Computed values

PET-OMat-S (machine-learned potential) run on ordered Sc0.5In0.5N (R-3m) finished: shear modulus (VRH average) = 94.38 GPa, Young's modulus (Voigt–Reuss–Hill average) = 240.2 GPa, elastic stiffness c11 = 342.0 GPa, elastic stiffness c12 = 107.1 GPa, elastic stiffness c13 = 92.45 GPa, elastic stiffness c33 = 320.2 GPa
DFT-r2SCAN run on VNbAs2Cl2 (P2/m), +3% (010) biaxial strain, out-of-plane dimension fixed finished: largest atomic spin magnetic moment = 1.980 μ_B
DFT-r2SCAN run on La2LuAlO6 (C2/m) finished: calculated band gap Eg = 4.26 eV
MACE-MPA-0 (machine-learned potential) run on antiperovskite ZnCNi3 finished: bulk modulus = 181 GPa
DFT-r2SCAN run on Zr2N2S (P-3m1) finished: volume per atom = 14.6 A^3/atom [lab value: volume 14.43 Å³/atom (diffraction)]
DFT-PBE run on PbTiO3 (Amm2) finished: longest Pb bond length in the first coordination shell = 2.614 Å
r2SCAN+D3(BJ) run on TaSnPt2S8 (P2/m) finished: calculated density = 6.435 g cm⁻³, average distance from each atom to its closest neighbor = 2.428 Å, length of lattice vector a = 5.582 Å, unit cell dimension b = 7.220 Å, lattice constant c = 6.060 Å, cell angle beta (conventional cell) = 90.48 deg
DFT-PBE run on MnFe (P4/mmm), +2.4% uniaxial strain along [001] (remark: doubtful) finished: mean density of states in a window of roughly ±0.2 eV centred on EF = 1.568 states/eV per atom, Fermi velocity averaged over the Fermi surface = 3.107 10⁵ m/s, E_strained − E_unstrained = 5.103 meV/atom, σ_uniaxial (tensile > 0) = 6.481 GPa